Computed values

formula  space group  system  theory  remark  result  experiment
rhombohedral Mg2InGa3O8  #166  -  PW91  doubtful  harmonic mean of the directional hole effective masses 1.663 m0  -
Au2Pb  I41/amd  -  r²SCAN  -  volume per atom 21.7 A^3/atom  Au2Pb (Fd-3m): volume = 20.75 Å³/atom (diffraction)
α-Ga2O3  R-3c  neutral Ga vacancy, 40-atom cell, Ga-rich  GGA-PBEsol  doubtful: it includes the strain energy of another functional's geometry  E_form 9.96 eV  -
tetragonal InSc2AlN4  #115  neutral N vacancy (VN) (next to 2 In and 2 Sc), 32-site supercell  HSE06  -  theoretical energy gap between occupied and unoccupied states 0.000 eV  -
orthorhombic LuSc2N3  #71  -  GGA-PBE  -  theoretical band gap 0.00 eV  -
monoclinic SiO2(100)  #4  13.1 Å slab  HSE06@PBE  -  theoretical band gap 3.57 eV  bulk SiO2 (quartz, P3121): band gap = 9.0 eV (approximate)
monoclinic CdBiS2Br  #12  S-site As (AsS) (4-fold site), site fraction 1/12  GGA-PBE  -  a 13.31 angstrom; b lattice parameter 4.073 angstrom; c 9.743 angstrom; average nearest-neighbor distance at the 4-coordinate dopant site 2.758 angstrom; change in cell volume per atom 1.163 %  -
Pt5InP  P4/mmm  Ag substituting for In, 1 in 4  GGA-PBEsol  doubtful: it includes the strain energy of another functional's geometry  substitution energy E_sub 1.63 eV  -
CsKHCl  P4mm  neutral Cs vacancy, 32-atom cell, from the pure elements  GGA-PBEsol  -  E_form 2.85 eV  -
corundum-type In2O3  -  -  GGA-PBE  doubtful: it includes the strain energy of another functional's geometry  formation energy from the elements -1.52 eV per atom  formation enthalpy = -925.92 kJ/mol (α, 298 K)
orthorhombic Sb2Se3  #62  -  PBE+D3(BJ)  -  formation energy from the elements -0.27 eV per atom  formation enthalpy = -127.6 kJ/mol (orthorhombic, 298 K)
Al2NP  R3m  (11-20) surface, 8.6 Å film  HSE06  -  theoretical band gap 1.43 eV  -
trigonal Nb2W2S5Se3  #156  -  GFN1-xTB (tight binding)  -  D(E) averaged from about 0.4 eV below to about 0.4 eV above E_F 0.546 states/eV per atom  -
Na2H8AsPO10  Pm  -  GGA-PBE  -  average electron effective mass 0.69 m0  -
wurtzite GaAs  #186  Ga-site Sn (SnGa), site fraction 1/24  LDA  -  theoretical largest energy gap near the Fermi level 0.373 eV; theoretical energy gap between occupied and unoccupied states 0.000 eV  undoped GaAs (sphalerite, F-43m): band gap = 1.42 eV (298 K)
CaH4CdO4  P2/m  -  PBE+D3(BJ)  -  a 4.699 angstrom; b lattice parameter 3.574 angstrom; c 6.144 angstrom; mass density 3.549 g cm⁻³; nearest-neighbor distance averaged over all atoms 1.248 angstrom; angle between the a and c axes of the conventional cell 90.69 °  -
B2 TmZn(110)  -  4.9 Å slab  LDA  -  nearest-neighbor distance averaged over all atoms 2.857 angstrom; film thickness (nucleus to nucleus) 2.543 angstrom; smallest interatomic separation 2.857 angstrom  -
rhombohedral ordered Mg0.4Zn0.6O  #160  O-site N (NO) (site 4 of 5), site fraction 1/15  SevenNet-0 (machine-learned potential)  -  substitution energy E_sub 4.56 eV  -
Si4CGe3  Amm2  neutral C vacancy, 32-atom cell  GFN1-xTB (tight binding)  -  D(E) averaged from about 0.4 eV below to about 0.4 eV above E_F 0.316 states/eV per atom  -
Cd3Hg2S3Se2  R3m  (11-20) surface, 4.3 Å film  GGA-PBE  -  EA 4.10 eV  -
trigonal Sc2Ge2S5  #164  two-dimensional crystal, 1L  LDA  -  ionization energy 6.29 eV  -
K4AgAuBiSb  Cm  -  PET-OMat-S+D3(BJ) (machine-learned potential)  -  volume per atom 33.3 A^3/atom  -
rhombohedral TiSi4C5  #160  neutral C self-interstitial (C_i), 40-atom host supercell, chemical potentials taken from the elemental phases  rev-vdW-DF2  doubtful: it includes the strain energy of another functional's geometry  E_form 1.86 eV  -
orthorhombic VSn2(010)  #70  7.1 Å slab  GGA-PBEsol  -  electron work function 4.25 eV  -